Si2GeO6 (space group C2), neutral Cu interstitial, 54-atom cell by DFT (PBE) -> largest displacement magnitude among host-lattice atoms 0.124 Å
Cr2Tl intermetallic (space group #139) by DFT (PBEsol) -> N(E) within ~0.2 eV of EF 0.926 states/eV per atom, Fermi-surface average of vF 2.970 10⁵ m/s
RuRhAl2 (space group P4/mmm), Mn substituting for Ru, 25% Mn by DFT (PBEsol) -> N(E) within ~0.4 eV of EF 0.365 states/eV per atom, spin polarization near EF -32.89 %, total spin moment ms of the cell 2.94 μ_B, maximum atom-resolved spin moment 2.625 μ_B
tin (space group #64) by DFT (PBE) -> V/N 28.0 Å^3/atom; vs experimental value: Sn (I41/amd): volume 27.06 Å³/atom (298 K, diffraction)